hexagonal Mo1 Se1 Te1 in P6_3mc, 2D sheet, thickness of 2 layers | DFT (LDA) (remark: doubtful) | valence band maximum below the vacuum level 4.33 eV
trigonal C2 Ge1 Pb3 in P3m1, (11-20) surface plane, 4.0 Å thin film | DFT-PBE | mean nearest-neighbour distance 2.321 Å | slab thickness d between the centres of the outermost atoms 3.357 Å | minimum interatomic distance 2.211 Å
orthorhombic ZrGe2 (zirconium digermanide) in Cmcm, (001) surface plane, 3.8 Å thin film | DFT-PBE (remark: doubtful) | N(E) within ~0.2 eV of EF 0.770 states/eV per atom
W2MoSi6 in C222 | SevenNet-l3i5 (machine-learned potential) | formation enthalpy -0.36 eV per atom
Ga2NP in R3m | DFT-PBEsol | unit-cell parameter a 3.509 Å | c 17.49 Å
trigonal Hf3 S1 Se5 in P3m1, neutral selenium vacancy defect (site 4 of 5), 36-site supercell | DFT-PBE (remark: doubtful: the moment doesn't fit the electron count, so bands are partly filled on this k-mesh) | total magnetic moment per cell 1.747 Bohr magnetons | largest single-site spin moment (m_max) 0.524 Bohr magnetons
tetragonal In1 Li2 Pb1 in P4/mmm, neutral lead vacancy defect, 32-site supercell | DFT-PBE | N(E) within ~0.4 eV of EF 0.344 states/eV per atom
tetragonal Al2 Co1 Ni1 in P4/mmm | DFT-PBEsol | N(E) within ~0.2 eV of EF 0.505 states/eV per atom | ⟨vF⟩ 4.503 10⁵ m/s | spin polarisation in the vicinity of the Fermi level 15.34 % | largest single-site spin moment (m_max) 0.460 Bohr magnetons
monoclinic Lu1 O6 Sc1 Y2 in Cm | r2SCAN+D3(BJ) (remark: doubtful) | directional harmonic mean hole mass ⟨1/mh*⟩⁻¹ 1.410 mₑ
cubic Cs2SnCl6 (cesium hexachlorostannate) in Fm-3m, (111) surface plane, 17.3 Å thin film | HSEsol | valence band maximum below the vacuum level 7.79 eV
In3PAsSb in Cm, (010) surface, 8.7 Å film | PET-MAD-S 1.6 (machine-learned potential) | surface formation energy 0.54 J/m²
HfO2 (hafnium oxide), thin (100)-oriented layer, roughly 8 angstroms thick | DFT-PBEsol | valence band maximum below the vacuum level 7.19 eV
triclinic C3 Si5 in P1, neutral carbon vacancy defect (site 3 of 3), 32-site supercell | DFT-r2SCAN | average displacement of first-nearest-neighbor atoms away from the defect site -0.225 Å | maximum atomic displacement in the host lattice 1.452 Å
Ge3Si3N8 in P-6, C substituting for N (next to 1 Ge and 2 Si), 12.5% C | RPBE+D3 | calculated largest gap near EF 1.863 eV | calculated HOMO-LUMO energy gap ΔEHL 0.265 eV
monoclinic Co1 Fe1 in P2_1/m, (010) surface plane, 7.9 Å thin film | DFT-PBEsol | workfunction 4.99 eV
YTiGe in P4/nmm | DFT-r2SCAN | unit-cell parameter a 4.058 Å | c 7.652 Å; vs observed: a = 4.049, c = 7.63 Å (diffraction)
orthorhombic Al5 N1 P4 in Imm2, (100) surface plane, 5.6 Å thin film | HSE06@PBE | calculated bandgap 1.17 eV
bct tin in I4/mmm, substitutional indium, substitution level 1/32 | DFT-r2SCAN | N(E) within ~0.4 eV of EF 0.513 states/eV per atom
monoclinic Hf1 S4 Zr1 in P2/m, 2D sheet, layer count 1 | r2SCAN+D3(BJ)-ATM | CBM depth below vacuum 5.21 eV
Br4 Co1 Zn1, 2D sheet | DFT-PBEsol | calculated bandgap 0.00 eV
trigonal Al1 B1 N2 in P3m1, germanium on the boron site, -1% (0001) epitaxial strain, dopant fraction 1/9 | DFT-PBEsol | unit-cell parameter a 2.823 Å | c 4.743 Å | mean distance between the dopant and its 4 nearest neighbours 1.939 Å | change in average atomic volume 1.311 %
WMo3Se3Te5 in P3m1, neutral Mo-on-Se antisite (site 2 of 3), 36-atom cell, from the pure elements | r2SCAN+rVV10 (remark: doubtful: it includes the strain energy of another functional's geometry) | formation energy 4.93 eV
orthorhombic Si8 Ta1 Ti2 Zr1 in Pmm2, antimony on the silicon site (site 4 of 8), 12.5% Sb-doped | DFT-r2SCAN | unit-cell parameter a 3.676 Å | lattice parameter b 3.695 Å | c 14.11 Å | mean distance between the dopant and its 8 nearest neighbours 2.705 Å | change in average atomic volume 6.729 %
β-aluminum fluoride, neutral aluminum vacancy defect (site 2 of 2), 24-site supercell | PBE+D3(BJ) | total magnetic moment per cell 3 Bohr magnetons | largest single-site spin moment (m_max) 0.500 Bohr magnetons
tetragonal Ca1 Li2 in I4/mmm, (100) surface plane, 17.1 Å thin film | PW91 | calculated bandgap 0.00 eV
chalcopyrite copper indium sulfide in I-42d | DFT-PBE | atomic volume 21.8 Å^3/atom; vs observed: volume = 21.22 Å³/atom (diffraction)
rock-salt ZnO in Fm-3m, (001) surface, 10.7 Å film | MS2 | valence band maximum below the vacuum level 5.15 eV; vs observed: ZnO (P63mc): ionisation energy = 7.92 eV
orthorhombic Mo2 Re1 S8 W1 in Pmm2, phosphorus on the sulfur site (next to 1 Mo and 2 W), 12.5% P-doped | DFT-r2SCAN | N(E) within ~0.4 eV of EF 0.363 states/eV per atom
triclinic Al1 As6 Ga1 In4 in P1, neutral aluminum on the indium site (site 3 of 4), 24-atom supercell, referenced to the pure elements | PET-OMAD-S (machine-learned potential) | formation energy -0.37 eV
hexagonal Al1 Ga1 In2 O6 in P-6m2, neutral gallium on the indium site, 30-site supercell | HSE06@PBE | calculated largest gap near EF 3.344 eV | calculated HOMO-LUMO energy gap ΔEHL 3.344 eV
hexagonal HfN (hafnium nitride) in P6_3/mmc, (10-10) surface plane, 8.1 Å thin film | DFT-r2SCAN (remark: doubtful: it includes the strain energy of another functional's geometry) | surface formation energy 2.26 J/m²
hexagonal Mo1 Se4 Ta1 in P-6m2, antimony on the tantalum site, substitution level 1/4 | DFT (LDA) (remark: doubtful: it includes the strain energy of another functional's geometry) | substitution energy 3.84 eV